First-principles data

formula & symmetry & case & method & result & experimental value \\
\hline
Ca2PbGeTe4 & Cm & - & HSE & computed E$_g$ (direct) 1.49 eV & - \\
Cs$_2$Cr$_3$Hf$_4$Si$_3$O$_{24}$ & C2 & - & r²SCAN & V/N 16.1 Å³ per atom & - \\
TaOBr$_3$ (tantalum oxide tribromide) & P4$_2$/mnm & - & r²SCAN & formation energy per atom -1.66 eV per atom & - \\
TiO$_2$ (titanium(IV) oxide) & P-31m & (10-12)-oriented surface & r²SCAN & E$_{vac}$ − E$_{VBM}$ 7.70 eV & TiO2 (anatase, I41/amd): ionisation energy = 7.3 eV (valence band maximum relative to vacuum) \\
SrB$_2$O$_4$ (strontium metaborate) & Pbca & - & r²SCAN, of the electrons alone, at long wavelengths & linear birefringence 0.134; RI 1.626 & SrB2O4 (Pbcn): refractive index = 1.66 (powder, at 589 nm, greatest principal value, grain immersion) \\
GaAl$_2$BO$_6$ & Pnma & - & MPB, on r²SCAN with the gap of HSE06 & min. wavelength for anomalous dispersion (negative β$_2$) in a waveguide 503 nm & - \\
Hf$_4$Si$_3$AsTe$_4$ & P2$_1$/m & - & r²SCAN & formation energy per atom -0.82 eV per atom & - \\
Mg$_2$SbN & P6$_3$/mmc & - & r²SCAN & formation energy per atom -0.67 eV per atom & - \\
Ge5S6 & F-43m & - & r²SCAN & formation energy per atom -0.30 eV per atom & - \\
Cs2CuVTe3S & P-1 & temperature: 300 & r²SCAN & κ$_L$ along c at 300 K (r2SCAN-BTE) 0.19 W m-1 K-1 & - \\
tin antimonide (SnSb$_2$) & Cmmm & - & r²SCAN+rVV10 & majority-minus-minority spin polarisation of the current 0.00 %; root mean square Fermi velocity 14.83 10⁵ m/s; minimum plasma energy ħω_p over all directions 9.85 eV; resistivity × mean free path (ρλ) 7.6 10⁻¹⁶ Ω m²; ρ × λ (best axis) 7.3 10⁻¹⁶ Ω m²; ρλ along the worst axis 7.8 10⁻¹⁶ Ω m² & - \\
Al$_2$GeTe & I-42d & temperature: 300 & Boltzmann equation in the hybrid HSE06 & HSE06 lattice thermal conductivity κ$_{lat}$ at 300 K, averaged over x, y and z 22.4 W m-1 K-1; lattice contribution to the thermal conductivity at 300 K, minimized over direction (Boltzmann equation, HSE06 hybrid functional) 21.61 W m-1 K-1; lattice thermal conductivity anisotropy ratio κ$_{max}$/κ$_{min}$ at 300 K (BTE, HSE06) 1.05; HSE06 mean relative line width of the phonon modes at 300 K from the Peierls-Boltzmann equation 0.75 %; off-diagonal share of the lattice thermal conductivity at 300 K in an HSE06 BTE calculation 0.68 % & - \\
MoTeSe & P63mc & (0001) surface & r²SCAN+rVV10 & E$_{surf}$ 0.22 J/m^2 & - \\
Y$_4$Ta$_{20}$Bi$_4$Sb$_7$O$_4$ & P2/m & - & r²SCAN+rVV10 & ρ 12.53 g/cc; cohesive energy 6.56 eV per atom; N(E$_F$) 0.391 per eV per atom & - \\
Cs4Te3S3 & P1 & - & r²SCAN+rVV10 & formation energy per atom -1.00 eV per atom & - \\
K-Au-Ga compound KAu$_8$Ga$_{14}$ & P-3m1 & (0001)-oriented surface, another cut & r²SCAN+rVV10 & E$_{surf}$ 0.65 J/m^2 & - \\